crystal & space group & case & functional & calculated smallest direct gap [eV] & expt. \\
\hline
Si2N2O & Cmc21 & (110) surface, 14.2 Å film & HSE06@PBE & 5.370 & - \\
TiGeO₄ & Cmmm, #65 & (010) slab, 12.9 Å thick & PBE0 & 3.720 & - \\
orthorhombic GeS & - & sheet, 3 layers thick & PBE0@PBE & 2.648 & bulk GeS (Pnma): smallest direct gap = 1.7 eV (single crystal, 20 K, photoreflectance) \\
rock-salt CaTe & - & - & HSE06 & 3.513 & - \\
Hf2TiS3Se3 & Cm & - & HSEsol & 1.008 & - \\
fluorite SrF₂ & Fm3̄m, #225 & (110) slab, 12.0 Å thick & PBEsol & 5.675 & - \\
low cristobalite (SiO₂) & - & - & RPBE & 5.652 & SiO2 (P42/mnm): optical gap = 8.75 eV (single crystal, 290 K, optical absorption threshold) \\
tungstenite (WS₂) & P6₃/mmc, #194 & - & LDA & 1.775 & smallest direct gap = 1.97 eV (roughly, as the A exciton's energy, at an unstated temperature, by spectroscopic ellipsometry, on exfoliated multilayer flakes) \\